Simulation summary

Rb2PdBr3F (Amm2) was studied in r2SCAN+rVV10, where its average volume per atom equals 30 Å³ per atom.
Rb4Pt2AsP (Amm2) was studied in r2SCAN+rVV10, where its average volume per atom equals 29 Å³ per atom.
Within r²SCAN, SrCuIn (P2_1/m) is found to have an average volume per atom of 27 Å³ per atom.
Measurements on DyRuAsO (P4/nmm) find a volume of 16.20 Å³/atom (295 K, diffraction). DyRuAsO (P4/nmm) was studied in r²SCAN, where its average volume per atom equals 16 Å³ per atom.
MgTi11O20 (Cm) was studied in r2SCAN+U, where its average volume per atom equals 12 Å³ per atom.
Gd4SiCl6 (Pbam) was studied in r2SCAN+rVV10, where its average volume per atom equals 31 Å³ per atom.
Within r2SCAN+rVV10, Cs3PbCd2Cl9 (P-3m1) is found to have an average volume per atom of 31 Å³ per atom.
Within r2SCAN+U, RbNa2PuI6 (R3) is found to have an average volume per atom of 44 Å³ per atom.